Calculated properties

- HfMo5Si4 (Amm2): DFT (PBE) shear modulus 99 GPa, Young's modulus 255 GPa
- TaSbO3 (P-1): r2SCAN+D4 formation energy -2.29 eV per atom
- FeAl2CrO6 (R3): r2SCAN+U Debye mean of the sound speeds 5.86 km/s, highest sound speed in any direction 9.75 km/s, lowest sound speed in any direction 4.87 km/s, acoustic impedance of a polycrystal 43.5 MRayl, least lattice thermal conductivity at 300 K by Cahill's model 1.66 W/(m K)
- Ruddlesden-Popper K3Cu2F7: r2SCAN meta-GGA largest atomic moment 0.74 μB, magnetisation 0.00 T, size of the spin polarisation at Fermi level 0.0 %, lead of parallel spins over the best other order -13 meV per magnetic atom
- LiAl3Sb2Te2 (F-43m): r2SCAN meta-GGA density 4.13 g/cm³, energy above competing phases 110 meV/atom, cohesive energy 3.20 eV/atom
- LaRu2Al2B (P4/mmm): DFT (PBE) volume 16.9 Å³ per atom; vs experiment: volume = 16.73 Å³/atom (295 K, diffraction)
- Fe3RhO6 (Pna21): r2SCAN meta-GGA volume 10.7 Å³ per atom
- NaOCN (Pmn21): r2SCAN meta-GGA formation energy -1.02 eV per atom